- thortveitite-type yttrium disilicate, (110) face, 16.1 Å thick film: PET-MAD-S 1.6 (machine-learned potential) surface energy per unit area 1.2 J m⁻²
- Sc2Se2Te (#160), phosphorus-for-selenium substitution (PSe) (3-fold site), biaxial ε_∥ = -1% on (0001), 7.14% P: DFT-LDA calculated highest occupied to lowest unoccupied eigenvalue gap 0.000 eV
- ordered Hf0.5Ti0.5S2 (#10), 2D slab, 1 monolayer: SCAN electron affinity (EA) 5.7 eV
- SnGe (F-43m), (110) surface, 4.4 Å film, hydrogen-capped: DFT (PBE) electron affinity (EA) 3.5 eV
- In2AlSb3 (#156), (11-20) face, 4.5 Å thick film: HSE06@PBE valence band maximum below the vacuum level 5.2 eV
- tantalum hemicarbide (#166), (11-20) face, 4.6 Å thick film: DFT (PBE) (remark: doubtful: it includes the strain energy of another functional's geometry) surface energy per unit area 3.4 J m⁻²
- TaAl (Cmmm), (010) surface, 10.5 Å film: DFT (PBE) WF 4.1 eV
- delta-AuSn (P63/mmc), (10-10) surface, 7.6 Å film: r2SCAN meta-GGA WF 4.3 eV
- ordered CuS0.5Te0.5 (#99), 2D slab, number of layers: 2: PBE+D3 calculated band gap 0.0 eV
- scandium aluminate (#155): DFT (PBEsol) average electronic part of the relative permittivity 4.148
- Mn2CoNi (#123), (110) face, 8.1 Å thick film: WC DOS within ~0.2 eV of E_F 1.126 states/eV per atom, spin polarization near E_F 39.82 %, maximum atom-resolved spin moment 3.303 Bohr magnetons
- B1 hafnium carbide, (001) face, 9.3 Å thick film: RPBE (remark: doubtful: it includes the strain energy of another functional's geometry) surface energy per unit area 1.7 J m⁻² [lab value: HfC (phase not stated): mean surface energy = 1.825 J/m² (1773 K, multiphase equilibrium)]
- 1T-TiSe2 (P-3m1), Nb substituting for Ti, under -3.6% of biaxial strain in the (0001) plane, 1 in 9: GFN1-xTB (tight binding) (remark: doubtful: it relaxed to a cell whose proportions differ from the given one's by over 8%) DOS within ~0.4 eV of E_F 0.854 states/eV per atom
- Pb2SnS3 (P21/m), (010) surface, 6.3 Å film: TPSS electron affinity (EA) 3.7 eV
- tetragonal lead titanate: SevenNet-0 (machine-learned potential) V/N 14 Å3/atom [lab value: volume = 12.63 Å³/atom (diffraction)]
- VGeO4 (#65): DFT (PBEsol) DOS within ~0.2 eV of E_F 0.504 states/eV per atom, spin polarization near E_F 92.90 %, maximum atom-resolved spin moment 0.906 Bohr magnetons